[DFT (PBE)] AlB2-type TaB2 (#191): cell volume per atom = 9 Å³ per atom; vs measured: volume = 8.90 Å³/atom (diffraction)
[DFT (LDA)] MoIrCuAl6 (100) surface (#107), 8.0 Å thick: vacuum work function = 4.6 eV